Simulation summary

Crystal, Space group, Case, expt., Functional, Result
As16In8Mg4NiSn3, I-4m2, -, -, r2SCAN+rVV10, shear modulus μ 20 GPa; E-modulus 55 GPa
Ag2GaInS4, I-42m, -, -, HSE06 hybrid DFT, theoretical Eg 1.53 eV
Al15SbSe8Si8, C2, "temperature: 300, carriers: holes, doping: 19", -, r2SCAN meta-GGA, AMSET hole mobility along the second-best axis at 300 K 24 cm²/Vs; fraction of hole scattering due to polar phonons in the pure crystal at 300 K 81 %; inverse hole lifetime due to polar phonons in the impurity-free crystal at 300 K 37.7 per ps; hole drift mobility μ computed using AMSET at a carrier density of 10¹⁹ cm⁻³ and 300 K 29 cm²/Vs; AMSET electrical conductivity at 300 K for a hole concentration of 10¹⁹ cm⁻³ 47 S/cm; maximum p-type power factor along the best axis at 300 K from AMSET 15.3 μW/(cm K²)
La4Pt3Te, P63/mmc, (0001) slab, -, r2SCAN+rVV10, surface energy σ 1.04 J m-2
As3Pd3Sr2, Immm, (001) slab, -, r2SCAN meta-GGA, surface energy σ 0.88 J m-2
Rb4Te4Zr, P42/nmc, "gap: HSE06, wavelength: 589, thickness: 500", -, "r2SCAN with independent particles and HSE06's gap, at 589 nm", refractive index at 589 nm (for photon energies below the direct gap) 2.26; birefringence at 589 nm (if below the direct band gap) 0.035
potassium cuprate(III) (KCuO2), Cmcm, (110) slab, -, r2SCAN meta-GGA, ionization energy 3.80 eV
Bi16Ge16TcTe47, P1, -, -, HSE06 hybrid DFT, theoretical Eg 0.70 eV
cubic magnesium germanide, -, -, Debye temperature 492 K (from elastic constants measured by sound velocities at 80-300 K), "r2SCAN, from the elastic constants", compressional wave speed in the polycrystal 6.25 km/s; polycrystalline shear wave velocity vs 3.99 km/s; ΘD (elastic) 469 K
scandium monotelluride (ScTe), P63/mmc, -, -, r2SCAN meta-GGA, bulk modulus B 69 GPa
Ba2MgCu2, Immm, -, -, r2SCAN meta-GGA, volume per atom 29.7 Å³/atom
CaFeLaO6Sn, Pc, -, -, r2SCAN+U, magnetic moment per atom 0.00 μB/atom
Al8NSb7, F-43m, -, -, DFT (PBEsol), bulk modulus B 56 GPa
In2P4SnZn, I-42m, -, -, r2SCAN+rVV10, volumetric mass density 4.67 g cm⁻³; energy relative to competing phases 8 meV atom⁻¹; cohesive energy 3.38 eV atom⁻¹
theta-alumina, -, -, "Al2O3 (phase not stated): shear modulus 153 GPa (ceramic), Young's modulus 386 GPa (ceramic, 99.9% alumina)", DFT (PBEsol), shear modulus μ 102 GPa; E-modulus 259 GPa
Ni4Sc3Y, P21/m, -, -, r2SCAN meta-GGA, formation energy -0.41 eV atom⁻¹
cubic hafnium(IV) nitride, I-43d, -, "band gap 1.8 eV (cubic Th3P4 type, nearly direct; spectroscopy combined with theory, soft X-ray spectroscopy)", r2SCANh, theoretical Eg 1.96 eV
AsGe3La2Ni4, P4mm, -, -, r2SCAN meta-GGA, magnetic moment per atom 0.00 μB/atom
ClNZn2, Pna21, -, -, r2SCAN meta-GGA, formation energy -0.64 eV atom⁻¹
MnSb2Se4, C2/m, -, -, r2SCAN+rVV10, bulk modulus B 29 GPa
C2SiTi4, Cmcm, (130) slab, -, RPBE, Ead of H using RPBE -1.08 eV; Ead of N using RPBE -1.71 eV; hydrogen adsorption energy minus nitrogen adsorption energy calculated with the RPBE functional 0.629 eV
GaNiTi, P-62m, -, -, r2SCAN meta-GGA, formation energy -0.58 eV atom⁻¹
La7InAl7HfO24, Cm, -, -, r2SCANh, volume per atom 11.2 Å³/atom
AlC2Cr3 MAX phase, -, nonmagnetic calculation, -, r2SCAN meta-GGA, volume per atom 10.2 Å³/atom
MgZn15Ti16O48, R3, -, -, HSEsol, theoretical Eg 4.63 eV
Mg3In2Se6, R3, -, -, HSE06 hybrid DFT, theoretical smallest direct gap 2.00 eV
Fe2NiB, I-4, (211) surface, -, r2SCAN meta-GGA, surface energy σ 2.61 J m-2
ThTaC2, Pnma, -, -, r2SCAN meta-GGA, volumetric mass density 12.12 g cm⁻³; energy relative to competing phases -46 meV atom⁻¹; cohesive energy 7.88 eV atom⁻¹; N(EF) 0.31 per eV per atom
Hf3O8Zr, P-1, Te_{Hf} defect, -, the study of a defect in HSE06 (with r2SCAN's lattice and size correction), donor ionisation energy EC − ED calculated with HSE06 3.60 eV; HSE06 depth of the defect's deepest level from the nearer band edge 1.94 eV
pyrochlore O7Sn2Ta2, -, -, -, r2SCAN meta-GGA, formation energy -2.36 eV atom⁻¹
B3Os7, P63mc, -, -, r2SCAN meta-GGA, formation energy 0.10 eV atom⁻¹
Nb3Tc, P4/mmm, -, -, r2SCAN meta-GGA, volumetric mass density 9.27 g cm⁻³; energy relative to competing phases 16 meV atom⁻¹; cohesive energy 6.61 eV atom⁻¹; N(EF) 0.61 per eV per atom